Crystal & Symmetry & Case & Theory & Remark & Result & experiment \\
\hline
Ti3Ta2Cu5 & P3m1 & - & PBEsol & - & calculated E_gap 0.00 eV & - \\
orthorhombic SrTaNO2 & Pmc21 & - & r2SCAN+SOC & - & Voigt–Reuss–Hill shear modulus 96.59 GPa; Hill Young's modulus E_H 242.8 GPa; energy difference ΔE with respect to the C2/m phase -17.57 meV/atom; Poisson's ratio (Voigt–Reuss–Hill average) 0.257; polycrystalline longitudinal elastic wave velocity v_l 6.112 km s⁻¹ & - \\
monoclinic ordered W0.875Mo0.125 & C2/m & +1% isotropic strain within the (001) plane & EAM (force field) & - & volume per atom 16.1 Å3/atom & - \\
cubic KCaZrBiO6 & F-43m & - & AM05 & - & volume per atom 14.3 Å3/atom & - \\
SnC6 & P6/mmm & - & LDA & doubtful: it includes the strain energy of another functional's geometry & formation enthalpy 0.33 eV/atom & - \\
hexagonal WMoS2Se2 & P-6m2 & -3% isotropic strain within the (0001) plane & GFN1-xTB (tight binding) & - & volume per atom 17.3 Å3/atom & - \\
monoclinic Sb2SeTe2 & C2/m & - & PET-OMAD-S+D3(BJ) (machine-learned potential) & - & volume per atom 27.2 Å3/atom & Sb2SeTe2 (R-3m): volume = 30.32 Å³/atom (302 K, diffraction) \\
hexagonal ZnSnN2 (zinc tin nitride) & P-6m2 & - & vdW-DF-cx & - & electronic density of states near the Fermi level (within about 0.2 eV) 0.274 states/eV per atom & - \\
trigonal In2GaAs2Sb & P-3m1 & -2.4% isotropic strain within the (0001) plane & MACE-MPA-0 (machine-learned potential) & - & ΔE vs. the undeformed cell 6.013 meV/atom; half-trace of the in-plane stress tensor (compression negative) -1.714 GPa & - \\
LaLuO3 & P3m1 & - & PBE & - & volume per atom 14.6 Å3/atom & - \\
layered lithium cobalt oxide & - & uniaxial [0001] strain of +1.5% & PBEsol & doubtful & low-frequency dielectric constant 16.8 & - \\
Mg3Cu2O5 & R-3m & - & PBE & - & electronic density of states near the Fermi level (within about 0.2 eV) 0.725 states/eV per atom; spin polarization near E_F -100 %; largest single-site spin moment (m_max) 0.649 μB & - \\
Lu2YSc3O9 & P3m1 & - & MACE-MPA-0 (machine-learned potential) & without LO-TO splitting & highest phonon wavenumber at q = 0 (without LO–TO splitting) 584 1/cm & - \\
orthorhombic Ti2NbMoAl12 & Pmmm & - & PET-OMAD-S (machine-learned potential) & - & formation enthalpy -0.38 eV/atom & - \\
orthorhombic SnSi2Ge3 & Imm2 & +1.2% isotropic strain within the (001) plane & PBE & - & distance from tin to the furthest atom in its first coordination sphere 2.688 Å; out-of-plane strain normal to (001) -0.897 % & - \\
rhombohedral CuNbO3 & R-3c & - & SevenNet-l3i5 (machine-learned potential) & - & compression modulus 200 GPa & - \\
CSi3 & P3m1 & -0.5% biaxial strain in the (0001) plane & r2SCAN & - & electronic density of states near the Fermi level (within about 0.2 eV) 0.154 states/eV per atom; ΔE vs. the undeformed cell 0.422 meV/atom; half-trace of the in-plane stress tensor (compression negative) -1.026 GPa & - \\
orthorhombic ordered W0.5Mo0.5N & Pmm2 & uniaxial [100] strain of -1.5% & r2SCAN & - & electronic density of states near the Fermi level (within about 0.2 eV) 0.501 states/eV per atom; average band velocity magnitude at E_F 5.629 10⁵ m/s; ΔE vs. the undeformed cell 4.172 meV/atom; uniaxial stress σ (positive in tension) -8.763 GPa & - \\
monoclinic CdZn3SO3 & Pm & +1.5% biaxial strain in (001), no Poisson relaxation & PBEsol & - & minimum optical phonon frequency ω_min at the Γ point (imaginary modes negative) 45.00 1/cm & - \\
Y2Fe5Ni5 & Amm2 & +3% biaxial strain in the (001) plane, other dimensions held & PBE & doubtful & ΔE vs. the undeformed cell 22.76 meV/atom & - \\
CdMgZn2Te4 & Pmm2 & - & PW91 & - & calculated E_gap 1.07 eV & - \\
monoclinic NbWMoS6 & Cm & +3% isotropic strain within the (010) plane & GFN1-xTB (tight binding) & - & volume per atom 17.6 Å3/atom & - \\
trigonal Sc2InN3 & P-3m1 & - & PBEsol & - & formation enthalpy -1.33 eV/atom & - \\
MnTe & P63/mmc & - & LDA (VWN) & - & largest single-site spin moment (m_max) 3.500 μB & ordered moment = 4.62 μB (for Mn, at 2 K, by neutron diffraction, on a single crystal) \\